Sr2HfTiO6 (Pmm2) by SevenNet-l3i5 (machine-learned potential) → lowest zone-center optical phonon frequency (negative if imaginary) -153.3 cm⁻¹
hexagonal close-packed zinc by PET-OMat-S (machine-learned potential) → lowest zone-center optical phonon frequency (negative if imaginary) 65.58 cm⁻¹
ordered AlSb0.25As0.75 (P-43m), biaxially strained by +1.5% in the (001) plane, cell otherwise fixed by PBEsol → lowest zone-center optical phonon frequency (negative if imaginary) 81.66 cm⁻¹
SnPb2S3 (Immm) by PBE → lowest zone-center optical phonon frequency (negative if imaginary) -75.79 cm⁻¹
TaP (I41md) by PBE → lowest zone-center optical phonon frequency (negative if imaginary) 138.6 cm⁻¹
ordered Mg0.5Zn0.5O (P-4m2), biaxially strained by +1% in the (001) plane, cell otherwise fixed by PET-MAD-S 1.6 (machine-learned potential) → lowest zone-center optical phonon frequency (negative if imaginary) 191.5 cm⁻¹
ordered Cd0.5Zn0.5O (P-4m2) by PET-MAD-S 1.6 (machine-learned potential) → lowest zone-center optical phonon frequency (negative if imaginary) 101.4 cm⁻¹
galena (lead sulfide) (Fm-3m), -1.2% [001] uniaxial strain by PBEsol → lowest zone-center optical phonon frequency (negative if imaginary) 75.20 cm⁻¹
wurtzite CdSe (P63mc), -0.8% biaxial strain in the (0001) plane by bond-order (force field) → lowest zone-center optical phonon frequency (negative if imaginary) 55.71 cm⁻¹
Fe5Pt3Ni2 (P4/mmm) by PET-OMat-S (machine-learned potential) → lowest zone-center optical phonon frequency (negative if imaginary) 46.19 cm⁻¹
GaAl2PAs2 (Imm2) by PBE → lowest zone-center optical phonon frequency (negative if imaginary) 94.74 cm⁻¹
La2CuTiSe6 (Fm-3m) by MACE-MPA-0 (machine-learned potential) → lowest zone-center optical phonon frequency (negative if imaginary) -99.66 cm⁻¹
sodium molybdate (Fd-3m), -1% [001] uniaxial strain by PBEsol → lowest zone-center optical phonon frequency (negative if imaginary) 113.2 cm⁻¹, mean high-frequency relative permittivity 2.947, directionally averaged long-wavelength refractive index 1.717, birefringence (ne − no) -0.005 [experimental value: unstrained Na2MoO4 (Fd-3m): refractive index 1.714 (powder, at 589 nm, grain immersion)]
Hf3ZrO8 (P-42m) by PBEsol → lowest zone-center optical phonon frequency (negative if imaginary) 83.01 cm⁻¹, mean high-frequency relative permittivity 5.251, directionally averaged long-wavelength refractive index 2.292, birefringence (ne − no) -0.110
HfZrTi4N6 (P3m1) by PET-OMat-S (machine-learned potential) → lowest zone-center optical phonon frequency (negative if imaginary) 83.63 cm⁻¹
indium monosulfide, two-dimensional (2D) nanosheet, lattice fixed to that of InSe by MACE-MPA-0 (machine-learned potential) → lowest zone-center optical phonon frequency (negative if imaginary) 44.91 cm⁻¹
ordered CdS0.75Te0.25 (R-3m) by PBEsol → lowest zone-center optical phonon frequency (negative if imaginary) 49.05 cm⁻¹
GaAl3As3Sb (Pmm2) by GFN1-xTB (tight binding) → lowest zone-center optical phonon frequency (negative if imaginary) -38.52 cm⁻¹
Be2CrCo (Fm-3m) by MACE-MPA-0 (machine-learned potential) → lowest zone-center optical phonon frequency (negative if imaginary) 164.3 cm⁻¹
niobium dioxide (R-3m) by r2SCAN+rVV10 → lowest zone-center optical phonon frequency (negative if imaginary) 199.0 cm⁻¹
ilmenite-type magnesium titanate by LDA → lowest zone-center optical phonon frequency (negative if imaginary) 231.9 cm⁻¹, mean high-frequency relative permittivity 4.764, directionally averaged long-wavelength refractive index 2.183, birefringence (ne − no) -0.302 [experimental value: refractive index 2.19 (geikielite (hexagonal), mean index)]
Cu2Zn3O5 (Imm2) by SevenNet-l3i5 (machine-learned potential) → lowest zone-center optical phonon frequency (negative if imaginary) 51.21 cm⁻¹
PtSeTe (P3m1), at 2 GPa by vdW-DF2 (remark: doubtful: it relaxed to a cell whose proportions differ from the given one's by over 8%) → lowest zone-center optical phonon frequency (negative if imaginary) 116.8 cm⁻¹
Li4Hf2SiGeO10 (P-4m2) by MACE-MPA-0 (machine-learned potential) → lowest zone-center optical phonon frequency (negative if imaginary) -164.8 cm⁻¹
Mg2PbAsBr3 (P4/mmm) by PET-OMat-S (machine-learned potential) → lowest zone-center optical phonon frequency (negative if imaginary) -60.74 cm⁻¹
SnSi7Ge8 (P-4m2) by PW91 → lowest zone-center optical phonon frequency (negative if imaginary) 43.58 cm⁻¹
BaLi2Se2 (I4/mmm) by PET-OMat-S (machine-learned potential) → lowest zone-center optical phonon frequency (negative if imaginary) 61.28 cm⁻¹
Mo2AgTe4 (Fd-3m) by PET-OMat-S (machine-learned potential) → lowest zone-center optical phonon frequency (negative if imaginary) 12.65 cm⁻¹
Al3As2Sb (P3m1), -1.5% [0001] uniaxial strain by PBEsol → lowest zone-center optical phonon frequency (negative if imaginary) 48.76 cm⁻¹
La2ZnZr3O10 (I-4m2) by MACE-MPA-0 (machine-learned potential) → lowest zone-center optical phonon frequency (negative if imaginary) -118.3 cm⁻¹
RhNiAl2 (P4/mmm) by MACE-MPA-0 (machine-learned potential) → lowest zone-center optical phonon frequency (negative if imaginary) 130.0 cm⁻¹
Pb3C2Ge (P3m1) by PET-OMAD-S (machine-learned potential) → lowest zone-center optical phonon frequency (negative if imaginary) 21.08 cm⁻¹